First-principles data

Task: estimate the DFT-PBEsol result for GaIn3AsSb3 (Cm).
Answer: V/N 31.5 Å^3/atom

Q: What does HISS give for YIr2O6 (P-31m)?
A: The V/N is 12.3 Å^3/atom.

Task: estimate the DFT-PBEsol result for ZrYP2 (R-3m).
Answer: V/N 19.7 Å^3/atom

Q: What does DFT-PBEsol give for CrLaS3 (Pnma)?
A: The V/N is 18.9 Å^3/atom.

Task: estimate the MACE-MPA-0 (machine-learned potential) result for Mg2CdZnO4 (I-42m).
Answer: V/N 13.3 Å^3/atom

Q: What does DFT-PBEsol give for CoSr3C3P3 (P63/m)?
A: The V/N is 21.0 Å^3/atom.

Q: What does PET-OMat-S (machine-learned potential) give for Ag2Cu3Ni6Ir (Immm)?
A: The V/N is 12.5 Å^3/atom.

Q: What does WC give for Ba2CaCu2ZnO6 (P4/mmm)?
A: The V/N is 15.3 Å^3/atom.

Q: What does PET-MAD-S 1.6 (machine-learned potential) give for RaTe (Fm-3m)?
A: The V/N is 48.1 Å^3/atom.

Task: estimate the DFT-r2SCAN result for ordered MgSe0.25Te0.75 (R3m).
Answer: V/N 31.7 Å^3/atom

Q: What does DFT-r2SCAN give for Cu3BeS4 (P-43m)?
A: The V/N is 16.5 Å^3/atom.

Q: What does EAM (force field) give for Pt3Pd5W (Imm2)?
A: The V/N is 15.1 Å^3/atom.

Q: What does PET-OMat-S (machine-learned potential) give for Sn2In3AlMn6Zr (P-6m2)?
A: The V/N is 17.1 Å^3/atom.

Q: What does DFT-PBEsol give for Zr2PdH2 (I4/mmm)?
A: The V/N is 12.5 Å^3/atom.

Task: estimate the DFT (LDA) result for WTi2P2 (P4/mbm).
Answer: V/N 13.6 Å^3/atom

Task: estimate the DFT-PBEsol result for Pt2CaSrSiGe5 (Amm2).
Answer: V/N 19.5 Å^3/atom

Task: estimate the DFT-r2SCAN result for HfS (I41md).
Answer: V/N 17.1 Å^3/atom

Task: estimate the DFT-PBEsol result for Cd3ZnGe4N8 (P1).
Answer: V/N 12.6 Å^3/atom

Q: What does DFT-PBEsol give for ZrHf5B3N2 (P1)?
A: The V/N is 13.9 Å^3/atom.

Q: What does DFT-PBEsol give for Ru4VSi3 (P4/mmm)?
A: The V/N is 12.5 Å^3/atom.

Q: What does DFT-PBEsol give for WMoZrO8 (Cc)?
A: The V/N is 12.8 Å^3/atom.

Task: estimate the WC result for HgZn2CdTe4 (I-4).
Answer: V/N 31.1 Å^3/atom

Task: estimate the DFT-PBEsol result for Pt3Si (I4/mcm).
Answer: V/N 14.5 Å^3/atom

Task: estimate the DFT-PBEsol result for BaZn2Sb2 (P-3m1).
Answer: V/N 28.0 Å^3/atom

Experiment gives InNaSe2 (R-3m) a volume of 23.79 Å³/atom (diffraction).
Task: estimate the PET-MAD-S 1.6 (machine-learned potential) result for InNaSe2 (R-3m).
Answer: V/N 24.0 Å^3/atom

Task: estimate the r2SCAN+rVV10 result for Al3PAs2 (C2).
Answer: V/N 21.9 Å^3/atom

Task: estimate the r2SCAN+D3(BJ) result for Zn2AgMg (I-4m2).
Answer: V/N 15.6 Å^3/atom

Q: What does SevenNet-l3i5 (machine-learned potential) give for CdBeZnHgTe4 (I-4)?
A: The V/N is 31.0 Å^3/atom.

Task: estimate the DFT-r2SCAN result for Co4RbKSe4 (Cmmm) (remark: doubtful: it relaxed to a cell whose proportions differ from the given one's by over 8%).
Answer: V/N 21.4 Å^3/atom

Q: What does PET-OMAD-S (machine-learned potential) give for Au2Ag2Pd4Pt (Immm)?
A: The V/N is 15.5 Å^3/atom.

Task: estimate the DFT-PBEsol result for Co4Fe3CrMn3Si5 (R3m) (remark: doubtful).
Answer: V/N 10.6 Å^3/atom

In experiments on WBi2O6 (Pca21), the volume is 13.53 Å³/atom (296 K, diffraction).
Q: What does DFT-PBEsol give for WBi2O6 (Aea2)?
A: The V/N is 13.7 Å^3/atom.